First-principles data

## F9 Ni1 Pd2 in P321
r²SCAN+U results
remark: has imaginary modes; without LO-TO splitting
ω_max(Γ): 602 cm-1

## Cl1 Mo1 O4 Yb1 in P-1
r2SCAN results
remark: without LO-TO splitting
ω_max(Γ): 963 cm-1

## Ba2 Mn1 O6 Zr1 in Fm-3m
r²SCAN+U results
remark: without LO-TO splitting
ω_max(Γ): 742 cm-1

## ordered Ba0.5Ca0.5TiO3 in Amm2
r2SCAN results
remark: without LO-TO splitting
ω_max(Γ): 805 cm-1

## CaCo2As2 in I4/mmm
r2SCAN results
remark: without LO-TO splitting
ω_max(Γ): 278 cm-1

## Eu1 Mo1 O4 in I4_1/a
PBEsol+U results
remark: without LO-TO splitting
ω_max(Γ): 880 cm-1

## Ge2 Nb2 Ru3 in R3m
r2SCAN results
remark: without LO-TO splitting
ω_max(Γ): 249 cm-1

## Fe1 Ga1 O6 Sb1 in C2/c
r²SCAN+U results
remark: without LO-TO splitting
ω_max(Γ): 732 cm-1

## Cs1 Mg1 O4 P1 in Pnma
r2SCAN results
remark: has imaginary modes; without LO-TO splitting
ω_max(Γ): 1161 cm-1

## MgV3O9 in C2/c
r2SCAN results
remark: has imaginary modes; without LO-TO splitting
ω_max(Γ): 992 cm-1

## As1 Bi1 Mn2 O6 in Pnma
r²SCAN+U results
remark: has imaginary modes; without LO-TO splitting
ω_max(Γ): 900 cm-1

## F4 Mg1 Ni1 in I4_1md
r²SCAN+U results
remark: without LO-TO splitting
ω_max(Γ): 534 cm-1

## O6 Pu1 Tl1 V1 in C2
r2SCAN results
remark: without LO-TO splitting
ω_max(Γ): 903 cm-1

## Cd1 Cl2 F2 Rb2 in I4/mmm
r²SCAN+rVV10 results
remark: without LO-TO splitting
ω_max(Γ): 336 cm-1

## H2 O8 P2 Zr1 in I4_1cd
r2SCAN results
remark: without LO-TO splitting
ω_max(Γ): 3633 cm-1

## Ga1 Ni1 Ti1 in P-62m
r2SCAN results
remark: has imaginary modes; without LO-TO splitting
ω_max(Γ): 276 cm-1

## CaYCuSeS2 in Cmcm
r2SCAN results
remark: without LO-TO splitting
ω_max(Γ): 295 cm-1

## C1 Ca4 N4 in Pnma
r2SCAN results
remark: without LO-TO splitting
ω_max(Γ): 2050 cm-1
expt.: highest zone-centre phonon 1986 cm⁻¹ (powder, IR absorption)

## Cu1 F1 Se1 in P2/m
r2SCAN results
remark: has imaginary modes; without LO-TO splitting
ω_max(Γ): 345 cm-1

## Ca1 O7 P2 V1 in P-1
r²SCAN+U results
remark: without LO-TO splitting
ω_max(Γ): 1179 cm-1

## As1 Ga3 Se3 in Cm
r²SCAN+rVV10 results
remark: without LO-TO splitting
ω_max(Γ): 295 cm-1

## NaOCN in R3m
r2SCAN results
remark: without LO-TO splitting
ω_max(Γ): 2270 cm-1

## La1 Mn1 O4 in I4_1/amd
r²SCAN+U results
remark: without LO-TO splitting
ω_max(Γ): 847 cm-1

## Fe1 Li1 O6 Si2 in P2_1/c
r²SCAN+U results
remark: without LO-TO splitting
ω_max(Γ): 1126 cm-1

## LaV(PO4)2 in C2/m
r²SCAN+U results
remark: has imaginary modes; without LO-TO splitting
ω_max(Γ): 1140 cm-1

## Al1 Ge1 Li3 O5 in Pna2_1
r2SCAN results
remark: without LO-TO splitting
ω_max(Γ): 877 cm-1

## CsCl-type RbCl
r²SCAN+rVV10 results
remark: without LO-TO splitting
ω_max(Γ): 116 cm-1
expt.: RbCl (Fm-3m): highest zone-centre phonon 118 cm⁻¹ (film, far-infrared transmission)

## O6 V1 Y3 in R-3
r²SCAN+U results
remark: without LO-TO splitting
ω_max(Γ): 634 cm-1

## Ba1 F4 Fe1 in Cmc2_1
PBEsol+U results
remark: without LO-TO splitting
ω_max(Γ): 467 cm-1

## rhombohedral Ba2BiTaO6
r2SCAN results
remark: without LO-TO splitting
ω_max(Γ): 776 cm-1

## O7 Si2 Y2 in P2_1/m
r2SCAN results
remark: without LO-TO splitting
ω_max(Γ): 1051 cm-1

## Cu1 O4 Pr2 in Cmce
r2SCAN results
remark: without LO-TO splitting
ω_max(Γ): 687 cm-1
expt.: Cu1 O4 Pr2 (T' structure, body-centred tetragonal, I4/mmm): highest zone-centre phonon 505 cm⁻¹ (300 K, infrared reflectance)